crystal; symmetry; case; theory; remark; result; experimental value
Ga2Al2As3Sb; C2; biaxially strained by -1% in the (001) plane; PBEsol; -; wavenumber of the lowest-lying optical phonon at the Brillouin zone centre (negative if imaginary) 69.67 cm^-1; -
Sb4Se3; R-3m; under uniaxial strain of +2% in the [1-100] direction; r2SCAN+D3(BJ); -; "E(ε) − E(0) 2.083 meV per atom; σ_uniaxial (tensile > 0) 1.192 GPa"; -
MgCdZn3O5; R3m; -; r2SCAN; -; formation energy from the elements -1.75 eV/atom; -
MgLu2IrO6; R-3; -; PBEsol; -; formation energy from the elements -2.49 eV/atom; -
ZnSiN2; R-3m; under uniaxial strain of +1.6% in the [0001] direction; PBEsol; -; "wavenumber of the lowest-lying optical phonon at the Brillouin zone centre (negative if imaginary) 71.42 cm^-1; directionally averaged lattice thermal conductivity κL at 300 K 10.98 W/(m·K); κph(300 K) perpendicular to the c axis 14.44 W/(m·K); Tr(κL)/3 at 300 K with zero isotopic mass variance 11.16 W/(m·K)"; -
TiRh2Al3; P4/mmm; -; PBEsol; -; wavenumber of the lowest-lying optical phonon at the Brillouin zone centre (negative if imaginary) 116.5 cm^-1; -
ordered Al0.25In0.75Te; I422; -; MS0; doubtful: the cell and its end members may not have kept one structure; mixing enthalpy with respect to I4/mcm InTe and I4/mcm AlTe 101.2 meV per atom; -
CsKNaSb; P-3m1; under uniaxial strain of -1.5% in the [11-20] direction; LDA; -; average volume per atom 37.4 A^3/atom; -
CrCuTe4; P2/m; -1.5% biaxial strain in the (100) plane; HSE06; -; "average DOS within approximately ±0.2 eV of the Fermi level 0.200 states/eV per atom; spin polarisation near the Fermi level 13.76 %; largest on-site spin moment 3.348 μB; E(ε) − E(0) 3.360 meV per atom; direction-averaged in-plane stress σip (positive for tension) -1.338 GPa"; -
NbIrCuPt; Pmmm; -; vdW-DF3-opt2; -; formation energy from the elements -0.33 eV/atom; -
WCo; Pmma; -; PBEsol; -; average volume per atom 12.7 A^3/atom; -
Ta3MnRh4; I4/mmm; -; MS1; -; average volume per atom 15.0 A^3/atom; -
Cd4Mg2Se5Te; Cm; -; HSE06; -; ω_max(Γ) of the simulation cell 290.8 cm^-1; -
theta-MnN; I4/mmm; biaxially strained by +0.8% in the (001) plane; LDA; -; "average DOS within approximately ±0.4 eV of the Fermi level 0.583 states/eV per atom; largest on-site spin moment 2.980 μB"; unstrained MnN (θ, tetragonally distorted rocksalt, I4/mmm): ordered moment = 3.3 μB (for Mn, 298 K, neutron powder diffraction)
Ba2TcH7; Cm; -; PBEsol; -; average Tc-site bond length (7 nearest neighbors) 1.740 Å; -
La2PtCuC; P4/mmm; -; vdW-DF; -; average DOS within approximately ±0.2 eV of the Fermi level 0.793 states/eV per atom; -
SrZnO2; R-3m; -; rigid-ion Morse (force field); doubtful: it relaxed to a cell whose proportions differ from the given one's by over 8%; wavenumber of the lowest-lying optical phonon at the Brillouin zone centre (negative if imaginary) -81.96 cm^-1; -
Zr2Zn3Ge; Pmm2; -; LDA; -; average DOS within approximately ±0.2 eV of the Fermi level 0.413 states/eV per atom; -
ordered ScP0.25As0.75; Cmmm; under uniaxial strain of +1.5% in the [010] direction; r2SCAN; -; "a 7.674 Å; cell parameter along the b axis 11.04 Å; cell length c 3.833 Å; mass density 4.456 g/cm^3; mean nearest-neighbor separation 2.705 Å; shortest As–neighbor distance in the first coordination shell 2.712 Å"; -
ScSbSe; P4/nmm; -; HSE06; -; wavenumber of the lowest-lying optical phonon at the Brillouin zone centre (negative if imaginary) 48.70 cm^-1; -
Rb2NaRhBr6; P-3m1; -; r2SCAN; -; "a 7.428 Å; cell length c 6.971 Å; mass density 3.870 g/cm^3; mean nearest-neighbor separation 2.757 Å; average distance from Br to the nearest atom 2.515 Å"; -
Ni7Hg; Fm-3m; -; PBEsol; -; wavenumber of the lowest-lying optical phonon at the Brillouin zone centre (negative if imaginary) 90.25 cm^-1; -
GaAl3P3N; Amm2; -; MACE-MPA-0 (machine-learned potential); without LO-TO splitting; highest-frequency Γ mode without LO–TO splitting 545 cm^-1; -
Zr8Co3Ni; P422; -; r2SCAN; -; formation energy from the elements -0.21 eV/atom; -
BaSrPdO2Se; I4/mmm; -; HSE06; -; average volume per atom 20.0 A^3/atom; -
AlB3SbAs3; Pm; -; SCAN; doubtful: it includes the strain energy of another functional's geometry; formation energy from the elements 0.04 eV/atom; -
MoCu2; P4/mmm; -; r2SCAN+SOC; -; formation energy from the elements 0.84 eV/atom; -
zinc-blende ZnTe; -; shear strain of +1.5% between the [001] and [110] directions; r2SCAN; -; "mean nearest-neighbor separation 2.640 Å; shortest Zn–neighbor distance in the first coordination shell 2.640 Å; maximum first-shell Zn–neighbour separation r_max 2.653 Å"; -
MgS2; Pnnm; lattice parameters set to MgSe2 values; HSE06; -; computed Eg^dir 2.922 eV; -
SrTiO3; R-3; -; rigid-ion Morse (force field); -; average volume per atom 13.7 A^3/atom; SrTiO3 (Pm-3m): volume = 11.85 Å³/atom (diffraction)
Co8RhPt; P4/m; -; PBEsol+SOC; -; "average DOS within approximately ±0.4 eV of the Fermi level 1.253 states/eV per atom; largest on-site spin moment 1.723 μB; highest atom-resolved orbital moment mL in absolute value 0.078 μB"; -
Hf2SSe2Te; P3m1; -; HSE06+D3(BJ); -; computed bandgap energy 0.00 eV; -